{"compound": "1T-HfS2", "space_group": "P-3m1", "system": "+2% uniaxial strain along [1-100], other dimensions held", "method": "r²SCAN+D3(BJ)-ATM", "remark": "without LO-TO splitting", "highest zone-center phonon frequency [cm-1]": 328, "experiment": "unstrained HfS2 (P-3m1): highest zone-centre phonon = 336 cm⁻¹ (single crystal, Raman scattering)"}